Simulation summary

Task: estimate the WC result for BaO₃Pd in P6₃/mmc, No. 194.
Answer: enthalpy of formation -1.7 eV/atom

Task: estimate the DFT-PBEsol result for Ga₅IrU in P4/mmm, No. 123 (ε_[100] = +1.5%, uniaxial).
Answer: calculated E_gap 0.0 eV

Task: estimate the DFT-HSE06 result for AlLaZr₂ in Cmcm, No. 63.
Answer: calculated E_gap 0.0 eV

Task: estimate the DFT-PBEsol result for InPt₃Sc₄ in R-3m, No. 166.
Answer: frequency of the lowest Γ-point optical mode (negative values denote imaginary frequencies) -34.72 cm⁻¹

Task: estimate the DFT-r2SCAN result for Au₄Ge₄La₃Y in C2/m, No. 12.
Answer: a-axis length 18.05 angstrom, b-axis length 4.449 angstrom, length of lattice vector c 7.713 angstrom, crystallographic density Dx 9.390 g cm⁻³, avg. NN distance rNN 2.774 angstrom and β (conventional cell) 115.3 °

Task: estimate the DFT (LDA) result for BaAl2ZrO6 in R32.
Answer: mh* (harmonic average over directions) 1.018 m_e

Task: estimate the r2SCAN0 result for Cd3STe2 in Imm2 (on the lattice of Hg3STe2).
Answer: calculated direct band gap 2.328 eV

Task: estimate the PET-OMAD-S (machine-learned potential) result for AlAs₅In₆Sb₂ in R3m, No. 160.
Answer: enthalpy of formation -0.2 eV/atom

Task: estimate the DFT-r2SCAN result for C₆Ta₃Ti₂W in P-3m1, No. 164 (ε_[11-20] = +0.5%, uniaxial).
Answer: average volume per atom 11 Å³ per atom

Q: What does DFT-PBEsol give for Al₂CS in P-4m2, No. 115?
A: The frequency of the lowest Γ-point optical mode (negative values denote imaginary frequencies) is 219.5 cm⁻¹.

Task: estimate the PET-OMAD-S (machine-learned potential) result for LiCd2ScTe4 in I-42m.
Answer: B0 31 GPa

Q: What does rVV10 give for GeMnSe4 in C2/m?
A: The B0 is 43 GPa.

Q: What does mBJ give for AgO₇ScV₂ in C2, No. 5 (uniaxial [100] strain of -2.4%, laterally clamped)?
A: The calculated E_gap is 1.9 eV.

Q: What does DFT-r2SCAN give for AlMoNb₂ in Fm-3m, No. 225?
A: The enthalpy of formation is -0.1 eV/atom.

Task: estimate the DFT-r2SCAN result for C₅Nb₃W₂ in R-3m, No. 166.
Answer: enthalpy of formation -0.3 eV/atom

Task: estimate the DFT-HSE06 result for Zr₂Si (dizirconium silicide) in I4/mcm, No. 140.
Answer: DOS within ~0.2 eV of EF 0.357 states/eV per atom

Q: What does DFT-r2SCAN give for MnP-type MoAs in Pnma?
A: The longest Mo bond length in the first coordination shell is 2.685 angstrom.

Task: estimate the DFT-HSE06 result for Li₂MoF₆ (lithium hexafluoromolybdate(IV)) in P312, No. 149 ((0001) biaxial strain, ε = -1.5%).
Answer: net magnetization 0.2 μB per atom

Q: What does rMS-RPBEl give for AgAsNP in C2, No. 5 (ordered C2 structure with 36% unlike-atom pairs) (remark: doubtful: it includes the strain energy of another functional's geometry)?
A: The relative energy E_rel (reference: I212121 ordering) is 46.51 meV/atom.

Task: estimate the MACE-MPA-0 (machine-learned potential) result for orthorhombic CoMnSi (ε_[010] = -1%, uniaxial).
Answer: average volume per atom 12 Å³ per atom
In the lab, unstrained CoMnSi (Pnma) shows a volume of 12.27 Å³/atom (diffraction).

Task: estimate the PET-OMat-S (machine-learned potential) result for hafnium lead carbide MAX phase.
Answer: enthalpy of formation -0.7 eV/atom

Q: What does SOGGA11-X give for C₁₀H₅F₅Fe in P2₁/m, No. 11 (external pressure of 3 GPa)?
A: The calculated E_gap is 7.1 eV.

Task: estimate the AM05 result for Li4CuBr5 in R3m (+1% uniaxial strain along [11-20]).
Answer: average electron effective mass 0.36 m_e

Q: What does MACE-MPA-0 (machine-learned potential) give for Au4Si in P4/nmm?
A: The enthalpy of formation is 0.0 eV/atom.